First-principles data

Formula  Space group  System  experiment  Functional  Remark  Result
Mn3FePt12  P4/mmm  -  -  PET-OMat-S (machine-learned potential)  -  shear modulus (Hill average) 75.89 GPa; Young's modulus (Hill average) 201.2 GPa; elastic constant C11 259.3 GPa; elastic constant C12 159.1 GPa; elastic constant C13 158.0 GPa; elastic constant C33 258.7 GPa
BiSb3Se3Te3  -  freestanding sheet, +2% uniaxial strain in its plane, at right angles to a shortest lattice vector  -  GGA-PBEsol  -  transverse strain in the plane -0.513 %
YLuCl6  -  freestanding sheet  -  HSE06@PBE  -  ionization energy 9.35 eV
TiMoCN  R3m  -  -  r²SCAN  -  formation energy -0.88 eV/atom
Zn2Al2O5  P63/mmc  at 12 GPa  -  GGA-PBE  -  calculated smallest direct gap 2.443 eV
KMgSb  P4/nmm  -2% biaxial strain in the (001) plane  unstrained KMgSb (P4/nmm): volume = 31.65 Å³/atom (diffraction)  LDA  -  volume 28.9 Å³/atom
γ-MoC  -  on the lattice of MoN  unstrained MoC (phase not stated): band gap = 0 eV (a metal, no gap)  GGA-PBEsol  -  calculated band gap 0.00 eV
ordered Ga0.5Al0.5As  Pmn21  -  -  GW (G0W0 from PBE)  -  calculated band gap 1.82 eV
ordered CdS0.5Se0.5  Cm  -  -  PBE0  -  calculated smallest direct gap 2.374 eV
Sn7ZnO8  Cm  -2% uniaxial strain along [100]  -  LDA  doubtful  hole mass (harmonic mean over directions) 2.344 m_e
MoO3  -  freestanding sheet, +0.75% biaxial strain in its plane  -  HSE06@PBE  -  electron affinity 6.26 eV
tetragonal perovskite SrRuO3  I4/mcm  +1.5% biaxial strain in the (001) plane  -  GGA-PBEsol  -  strain normal to the (001) plane -1.340 %